{"formula": "ZnSn5O6", "sg": "Cm", "xc": "DFT (PBE)", "atomic volume [Å^3/atom]": 18.9}
{"formula": "NbP", "sg": "I41md", "case": "-0.75% biaxial strain in the (100) plane", "xc": "DFT (PBE)", "atomic volume [Å^3/atom]": 15.9}
{"formula": "Mn4GaAlB4", "sg": "C2/m", "case": "+0.5% biaxial strain in the (010) plane", "xc": "DFT-LDA", "net magnetization [μ_B/atom]": 0.12}
{"formula": "CdZnGa4O8", "sg": "C2/m", "case": "+0.5% (001) biaxial strain", "xc": "DFT (PBE)", "electron effective mass [m_e]": 0.18}
{"formula": "SnGeS2", "sg": "P4/mmm", "xc": "DFT (PBEsol)", "remark": "without LO-TO splitting", "highest-frequency Γ mode without LO–TO splitting [cm-1]": 170}
{"formula": "K2FeCoSe4", "sg": "C2", "case": "+1.2% (001) biaxial strain", "xc": "DFT (PBE)", "computed Eg [eV]": 0.00}
{"formula": "LiMg2Zn", "sg": "Fm-3m", "xc": "PBE+D3(BJ)", "ΔEf [eV atom⁻¹]": -0.16}
{"formula": "NaSb2NbO6", "sg": "P4mm", "case": "external pressure of 1 GPa", "xc": "PBE+D3(BJ)", "electron effective mass [m_e]": 0.57}
{"formula": "Ba2Bi2O5", "sg": "P21/c", "case": "(001) plane strained biaxially by +2.4%, remaining dimensions unchanged", "xc": "r2SCAN meta-GGA", "mh* (harmonic average over directions) [m_e]": 1.569, "strain energy [meV/atom]": 8.825, "average in-plane stress (tensile positive) [GPa]": 3.284}
{"formula": "MgZnSe2", "sg": "R3m", "xc": "DFT (PBE)", "atomic volume [Å^3/atom]": 25.2}
{"formula": "LaRhGe3", "sg": "I4mm", "case": "+2.4% (110) biaxial strain", "xc": "r2SCAN meta-GGA", "D(E) averaged from about 0.2 eV below to about 0.2 eV above EF [states/eV per atom]": 0.298, "strain energy [meV/atom]": 12.55, "average in-plane stress (tensile positive) [GPa]": 4.130}
{"formula": "Ge3Si3N8", "sg": "Pm", "xc": "HSE06@PBE", "computed Eg [eV]": 4.82}
{"formula": "MgZn4O5", "sg": "C2/m", "case": "+0.75% uniaxial strain parallel to [001]", "xc": "r2SCAN+D4", "strain energy [meV/atom]": 0.450, "axial stress under uniaxial loading (tensile positive) [GPa]": 2.022}
{"formula": "galena (lead sulphide)", "sg": "Fm-3m", "xc": "DFT (PBEsol)", "atomic volume [Å^3/atom]": 25.6, "experiment": "volume = 25.91 Å³/atom (150 K, diffraction)"}
{"formula": "Sn3GeO8", "sg": "P2", "case": "-1% uniaxial strain parallel to [010]", "xc": "MACE-MPA-0 (machine-learned potential)", "atomic volume [Å^3/atom]": 11.5}
{"formula": "lead zirconium oxide", "sg": "P4mm", "case": "(001) plane strained biaxially by +2%, remaining dimensions unchanged", "xc": "rev-vdW-DF2", "electron effective mass [m_e]": 0.34}
{"formula": "Li4SrSe2Br2", "sg": "P4/mmm", "case": "-1.5% uniaxial strain parallel to [110]", "xc": "PW91", "mh* (harmonic average over directions) [m_e]": 0.858}
{"formula": "Fe5Co4Ni", "sg": "P4/mmm", "xc": "DFT (PBE)", "atomic volume [Å^3/atom]": 11.5}
{"formula": "Ge2SiN4", "sg": "Cc", "case": "-4.5% (010) biaxial strain", "xc": "optB86b-vdW", "electron effective mass [m_e]": 0.34}
{"formula": "nickel monoxide", "sg": "Fm-3m", "case": "(001) plane strained biaxially by +1.5%, remaining dimensions unchanged", "xc": "rev-vdW-DF2", "remark": "not the ground state", "D(E) averaged from about 0.2 eV below to about 0.2 eV above EF [states/eV per atom]": 0.808, "average vF [10⁵ m/s]": 3.243, "spin polarisation in the vicinity of the Fermi level [%]": -12.20, "highest spin magnetic moment among all atomic sites [μB]": 1.210, "strain energy [meV/atom]": 3.755, "average in-plane stress (tensile positive) [GPa]": 4.890, "experiment": "unstrained NiO (Fm-3m): ordered moment = 1.9 μB (for Ni)"}
{"formula": "Ge7C", "sg": "P-43m", "case": "+3% (001) biaxial strain", "xc": "DFT (PBEsol)", "density [g/cm3]": 5.275, "average nearest-neighbor distance ⟨dNN⟩ [Å]": 2.253, "shortest C–X distance (X in the first shell) [Å]": 2.127, "distance from carbon to the furthest atom in its first coordination sphere [Å]": 2.127, "out-of-plane strain normal to (001) [%]": -2.653}
{"formula": "BaCa2Ti3O9", "sg": "Cmmm", "case": "external pressure of 6 GPa", "xc": "r2SCAN meta-GGA", "atomic volume [Å^3/atom]": 11.6}
{"formula": "Zn4S3O", "sg": "Cm", "xc": "DFT (PBE)", "mh* (harmonic average over directions) [m_e]": 0.400}
{"formula": "dicobalt carbide", "sg": "Pnnm", "xc": "DFT-LDA", "D(E) averaged from about 0.2 eV below to about 0.2 eV above EF [states/eV per atom]": 0.917}